DFT results

With r2SCAN+U+rVV10, we obtain for ilmenite-type CuVO3 in R-3 a volume of 10.0 Å³ per atom.

With DFT (r2SCAN), we obtain for WC-type VN in P6̄m2, hexagonal a volume of 8.5 Å³ per atom. Experimentally, VN (Fm-3m) has a volume of 8.79 Å³/atom (diffraction).

With DFT (r2SCAN), we obtain for SnAu₃La₂ in Pmm2, orthorhombic a volume of 25.2 Å³ per atom.

With DFT-PBEsol, we obtain for Ni6PtGa in P4/mmm a volume of 11.4 Å³ per atom.

With DFT (r2SCAN), we obtain for CaNaSb in F4̄3m, cubic a volume of 33.2 Å³ per atom.

Calculations on W₂Ge in P2₁/m, monoclinic with DFT (r2SCAN) yield a volume of 18.4 Å³ per atom.

Calculations on MoAl₂GaTe₆ in C2, monoclinic with r2SCAN+rVV10 yield a volume of 32.8 Å³ per atom.

With DFT (r2SCAN), we obtain for TcV in Pm3̄m, cubic a volume of 13.6 Å³ per atom. When it is measured, the volume is 13.77 Å³/atom (diffraction).